Calculated properties

We ran r2SCANh on RbCd₄P₃ (space group R3̄m, No. 166) and found that its average volume per atom is 25.3 Å3/atom.
We ran HSE06 on PbZn₂SnN₄ (space group Pmn2₁, No. 31) and found that its average volume per atom is 13.9 Å3/atom.
When NaMnAs (space group P4/nmm, No. 129) is calculated with r2SCAN, the average volume per atom is 20.5 Å3/atom. As measured, NaMnAs (P4/nmm) has a volume of 20.87 Å³/atom (diffraction).
We ran HSEsol on cubic Mg₂Si and found that its average volume per atom is 20.9 Å3/atom. In experiments on it, the volume is 21.22 Å³/atom (diffraction).
We ran HSE06 on Cu₂ZnSnTe₃Se (space group P1, No. 1) and found that its average volume per atom is 27.6 Å3/atom.
We ran r2SCAN+rVV10 on HoMgFe₂Co₂ (space group Imm2, No. 44) and found that its average volume per atom is 14.6 Å3/atom.
When half-Heusler MgPtSb (space group F4̄3m, No. 216) is calculated with r2SCAN, the average volume per atom is 20.7 Å3/atom.
We ran r2SCAN on Cu3Nb2O8 (space group P-1) and found that its average volume per atom is 11.5 Å3/atom.